DFT results

PET-OMAD-S (machine-learned potential) predicts that a two-dimensional crystal of PtS2 (lattice fixed to that of PtSe2) has a lowest zone-centre optic mode frequency (negative when imaginary) of 293.2 cm-1.
RPBE+D3 predicts that rhombohedral Mg3ZnO4 in R-3m, rhombohedral has a mean atomic volume of 10 Å³ per atom.
PBE gives monoclinic CsLuC2O6 in C2/c, monoclinic (uniaxially strained by +1% along [100]) an electron band mass of 1.01 m_e.
PBEsol predicts that orthorhombic Ti2V2Si3Ge in Pmm2, orthorhombic (uniaxially strained by +3% along [001]) has a maximum distance from Ti to its first-shell neighbors of 2.953 Å and a mean strain normal to the load axis of -1.237 %.
When MgZnO2 (alloy, P63mc) is measured, the band gap is 4.5 eV (film). r2SCAN predicts that trigonal MgZnO2 in P3m1, trigonal (under 6 GPa pressure) has a theoretical smallest direct gap of 2.442 eV.
PBE+U predicts that Cs4BaNi3F12 in R-3m has a magnetic moment per atom of 0.3 Bohr magnetons per atom.
In the lab, unstrained BaFBr (P4/nmm) shows a volume of 25.20 Å³/atom (diffraction). PBEsol gives matlockite-type BaFBr (uniaxially strained by -1.2% along [110]) a mean atomic volume of 24 Å³ per atom.
PBEsol predicts that trigonal CsTlTiF6 in P3m1, trigonal (remark: doubtful) has a reciprocal of the direction-averaged inverse hole effective mass of 2.699 m_e.
MACE-MPA-0 (machine-learned potential) predicts that monoclinic W3Pt2Si4 in C2/m, monoclinic has a Hill shear modulus of 80.06 GPa, a Hill-averaged Young's modulus of 217.3 GPa, a VRH Poisson's ratio of 0.357, a longitudinal sound speed in the polycrystalline material of 5.166 km/s, a polycrystalline shear wave velocity of 2.435 km/s and an elastic-constant Debye temperature T_D of 335.3 K.
PBEsol gives AgAlO2 in P63/mmc (+1.5% biaxial strain in the (0001) plane) an ε(0) of 11.
revPBE predicts that Li2ScAlO4 in P-3m1 has a lowest zone-centre optic mode frequency (negative when imaginary) of -163.3 cm-1.
SevenNet-l3i5 (machine-learned potential) predicts that trigonal ScInGa2Se6 in P-3m1, trigonal has a Hill shear modulus of 9.53 GPa, a Hill-averaged Young's modulus of 25.15 GPa, an elastic stiffness constant C11 of 59.18 GPa, an elastic stiffness constant C12 of 20.38 GPa, an elastic stiffness constant C13 of 10.39 GPa and an elastic stiffness constant C33 of 27.58 GPa.
PBEsol gives spinel ZnGa2O4 in Fd-3m a VRH Poisson's ratio of 0.309, a longitudinal sound speed in the polycrystalline material of 6.938 km/s, a polycrystalline shear wave velocity of 3.649 km/s and an elastic-constant Debye temperature T_D of 557.3 K.
PET-MAD-S 1.6 (machine-learned potential) gives orthorhombic Na6Cl5I in Cmmm, orthorhombic (+1.5% isotropic strain within the (001) plane) a strain energy E_s of 1.913 meV atom⁻¹ and an average of the two in-plane principal stresses (tension taken as positive) of 0.805 GPa.
optB88-vdW predicts that cubic MoCoSi in F-43m, cubic has an average Fermi velocity of 1.679 10⁵ m/s.
PBE predicts that tetragonal Ru3PtTiSi5 in P4mm, tetragonal (remark: doubtful) has an electronic density of states near the Fermi level (within about 0.2 eV) of 0.300 states/eV per atom.
PBEsol predicts that tetragonal HfZr3S8 in P-4m2, tetragonal has a lowest zone-centre optic mode frequency (negative when imaginary) of -59.59 cm-1.
r2SCAN gives monoclinic Fe3CoPt3 in Cm, monoclinic a theoretical bandgap energy of 0.0 eV.
rigid-ion Morse (force field) gives orthorhombic GeSiO4 in Cmmm, orthorhombic (+0.5% isotropic strain within the (100) plane) a strain energy E_s of 0.766 meV atom⁻¹ and an average of the two in-plane principal stresses (tension taken as positive) of 2.757 GPa.
LDA gives trigonal YAl2Ge2 in P-3m1, trigonal a theoretical bandgap energy of 0.0 eV.
PBEsol gives Th2Co17 in R-3m (-1.5% uniaxial strain along [11-20]) a lattice parameter along the a axis of 8.250 Å, a unit cell dimension c of 12.02 Å, a mass density of 10.42 g/cm3, a mean NN distance of 2.402 Å, a d_min(Co–first shell) of 2.330 Å and a maximum distance from Co to its first-shell neighbors of 2.969 Å.
vdW-DF gives orthorhombic AlBN2 in Pmm2, orthorhombic an electron band mass of 0.53 m_e.
PBEsol predicts that trigonal HfSiC2 in P3m1, trigonal has an electron band mass of 0.73 m_e.
PET-MAD-S 1.6 (machine-learned potential) predicts that TlVC2 in R3m has a lowest zone-centre optic mode frequency (negative when imaginary) of 93.83 cm-1.
LDA gives Janus SnSSe a formation enthalpy of -0.5 eV per atom.
PBEsol gives Hf2TiO6 in P-3m1 a reciprocal of the direction-averaged inverse hole effective mass of 0.699 m_e.
r2SCAN gives monoclinic NaFeSn2O6 in C2/c, monoclinic (remark: not the ground state) an electron band mass of 2.18 m_e.
HSE06 predicts that orthorhombic Al3PAs2 in Imm2, orthorhombic has a theoretical bandgap energy of 2.1 eV.
HSE06@PBE gives a two-dimensional crystal of PdTe2 (biaxial in-plane strain ε = +1%) a theoretical bandgap energy of 1.8 eV.
PBE predicts that B20 RuSi (uniaxially strained by +3% along [111]) (remark: without LO-TO splitting) has a highest Γ-point phonon frequency of 433 cm-1.
PBEsol predicts that orthorhombic NiCu3 in Cmmm, orthorhombic (-1.2% isotropic strain within the (100) plane) has a mean atomic volume of 11 Å³ per atom.
As measured, unstrained AlN (2H, P63mc) has a band gap of 6.2 eV (300 K). GW (G0W0@PBE) predicts that wurtzite AlN (-0.5% isotropic strain within the (10-10) plane) has a theoretical smallest direct gap of 5.682 eV.